First-principles data

## zirconium titanate (Pmc21), (110) face, 7.2 Å thick film
MACE-MPA-0 (machine-learned potential) results
remark: doubtful
surface energy σ: 0.43 J m-2

## CoMn (Pm-3m), (110) face, 6.0 Å thick film
DFT (PBEsol) results
surface energy σ: 2.77 J m-2

## TiW (Cmmm), hafnium replacing titanium (Hf_Ti), 6.25% Hf substitution
DFT-LDA results
cell parameter a: 3.120 Å
lattice constant b: 4.506 Å
cell length c: 4.381 Å
⟨d⟩ from the doped site to its 8 NNs: 2.757 Å
change in average atomic volume: 0.824 %

## VSnH (P-6m2), (11-20) face, 4.9 Å thick film
MACE-MPA-0 (machine-learned potential) results
surface energy σ: 1.02 J m-2

## BiSbSe2Te (R3m), atomically thin sheet, 2L
optB86b-vdW results
electron affinity χ: 4.91 eV

## B6P4SbAs (C222)
DFT (PBEsol) results
formation energy from the elements: -0.16 eV atom⁻¹

## hafnium, (10-10)-oriented film, thickness ≈ 11 Å, Sc substituted for the outermost Hf
DFT (PBEsol) results
electron work function: 2.58 eV

## Na3Sn (I4/mmm), lead replacing tin (Pb_Sn), substituted fraction x = 1/8
DFT (PBEsol) results
density of states within about 0.4 eV of the Fermi energy: 0.375 states/eV per atom

## zinc-blende CdS (F-43m), (110) surface, 8.3 Å film
DFT (PBE) results
⟨dNN⟩: 2.508 Å
film thickness measured between the outermost atomic centers: 6.624 Å
shortest interatomic distance: 2.491 Å

## β-silicon nitride
MACE-MPA-0+D3(BJ) (machine-learned potential) results
formation energy from the elements: -1.29 eV atom⁻¹
measured: formation enthalpy = -828 kJ/mol, or -1.226 eV/atom (powder, 298.15 K, fluorine combustion calorimetry)

## rutile GeO2 (P42/mnm), (001) surface, 5.8 Å film
HSE06@PBE results
electron affinity χ: 5.55 eV

## PtGe2 (Pnnm), (100) surface, 11.5 Å film
DFT (PBEsol) results
density of states within about 0.2 eV of the Fermi energy: 0.504 states/eV per atom

## wurtzite zinc sulphide (P63mc), (10-10) face, 6.7 Å thick film
DFT (PBE) results
electron affinity χ: 3.68 eV
measured: ZnS (zincblende, F-43m): electron affinity = 3.9 eV

## Li2FCl (P3m1), (11-20) face, 7.1 Å thick film
optB88-vdW results
surface energy σ: 0.21 J m-2

## WMoSe4 (P-6m2), +0.75% biaxial strain in the (0001) plane
PBE+D3(BJ) results
cell parameter a: 3.301 Å
cell length c: 12.72 Å

## NbWS4 (Cm), atomically thin sheet, 1L
optB88-vdW results
energy of cleavage: 0.54 J m-2

## WMoTe4 (P-6m2)
DFT (PBE) results
calculated largest spacing between adjacent energy levels near the Fermi level: 0.718 eV
calculated HOMO-LUMO energy gap ΔEHL: 0.718 eV

## fcc calcium (Fm-3m)
DFT (PBE) results
volume per atom: 42.2 Å³ per atom
measured: volume = 43.93 Å³/atom (298 K, diffraction)

## tantalum(IV) sulfide (R-3m), atomically thin sheet, 2L
DFT-LDA results
calculated band gap Eg: 0.00 eV

## Pb2CGe (R3m), (11-20) face, 4.9 Å thick film
DFT (PBEsol) results
remark: doubtful
density of states within about 0.2 eV of the Fermi energy: 0.389 states/eV per atom

## rocksalt strontia (Fm-3m), (110) face, 9.0 Å thick film
DFT (r2SCAN) results
remark: doubtful: it includes the strain energy of another functional's geometry
surface energy σ: 1.37 J m-2

## Ca2Mn3O8 (C2/m), chromium replacing manganese (Cr_Mn) (site 2 of 2), substituted fraction x = 1/6
AM05 results
remark: doubtful: it includes the strain energy of another functional's geometry
ΔE_sub: -0.50 eV

## InGaAl2N4 (P3m1), (11-20) face, 6.5 Å thick film
DFT (PBE) results
calculated minimum direct band gap: 1.334 eV

## Mn2IrPt (C2/m)
DFT (PBEsol) results
remark: not the ground state
volume per atom: 12.7 Å³ per atom